First-principles data

K3Na3Cd3Sn2PbS12 (C2) | TASK | reflectance R at λ = 589 nm: 13.88 % | real refractive index (589 nm): 2.188 | absorption index k at 589 nm: 0.000 | real refractive index (193 nm): 2.226 | absorption index k at 193 nm: 0.983
Al6N5P (R3) | HSE06+BSE | reflectance R at λ = 589 nm: 16.33 % | real refractive index (589 nm): 2.356
InGaCuO4 (Cm) | PBEsol | reflectance R at λ = 589 nm: 10.74 % | real refractive index (589 nm): 1.846 | absorption index k at 589 nm: 0.414 | real refractive index (193 nm): 2.052 | absorption index k at 193 nm: 0.644
CuAgIn4Sb2Se4 (C222) | BEEF-vdW | reflectance R at λ = 589 nm: 33.20 % | real refractive index (589 nm): 3.446 | absorption index k at 589 nm: 0.932 | real refractive index (193 nm): 1.276 | absorption index k at 193 nm: 1.888
InGaO3 (Cmc21) | HSE06+BSE | reflectance R at λ = 589 nm: 12.06 % | real refractive index (589 nm): 2.064
Se2Te (C2) | HSE06 | reflectance R at λ = 589 nm: 63.21 % | real refractive index (589 nm): 6.291 | absorption index k at 589 nm: 3.904 | real refractive index (193 nm): 0.964 | absorption index k at 193 nm: 1.454
Sn6GaBi (P4/mmm) | PBEsol | reflectance R at λ = 589 nm: 84.53 % | real refractive index (589 nm): 1.958 | absorption index k at 589 nm: 6.471 | real refractive index (193 nm): 0.183 | absorption index k at 193 nm: 2.053
GaAl2N3 (Cc) | evGW@r2SCAN | reflectance R at λ = 589 nm: 11.63 % | real refractive index (589 nm): 2.035 | absorption index k at 589 nm: 0.000 | real refractive index (193 nm): 2.471 | absorption index k at 193 nm: 0.177 [expt.: GaAl2N3 (alloy, P63mc): refractive index 2.174 (film, in the basal plane, prism coupling at 632.8 nm)]